At the DFT (PBEsol) level, YScN$_2$ (space group P4/mmm) shows a bulk modulus K of 186 GPa.

According to DFT (PBEsol), sillimanite (Al2SiO5) (space group Pnma) (+1.5% biaxial strain in the (100) plane) has a unit cell dimension a of 7.575 Å, a lattice parameter b of 5.877 Å, a lattice parameter c of 7.631 Å, a volumetric mass density of 3.168 g/cm3, an average nearest-neighbor distance of 1.692 Å and a shortest bond length from O to its first coordination sphere of 1.590 Å. In experiments on Al2SiO5 (sillimanite, Pnma), a = 7.488, b = 7.681 Å (single crystal, 298 K, Pbnm setting, single-crystal X-ray diffraction, on the paper's own axes). In experiments on unstrained Al2SiO5 (sillimanite, Pnma), the density is 3.24 g/cm³ (calculated from unit cell).

At the DFT-LDA level, In2NAs (space group P3m1) shows a N(E) within ~0.2 eV of E$_F$ of 0.192 states/eV per atom and a Fermi-surface average of v$_F$ of 3.647 10⁵ m/s.

At the DFT (PBEsol) level, AlGaNSb (space group P3m1) shows an average volume per atom of 17.9 Å³ per atom.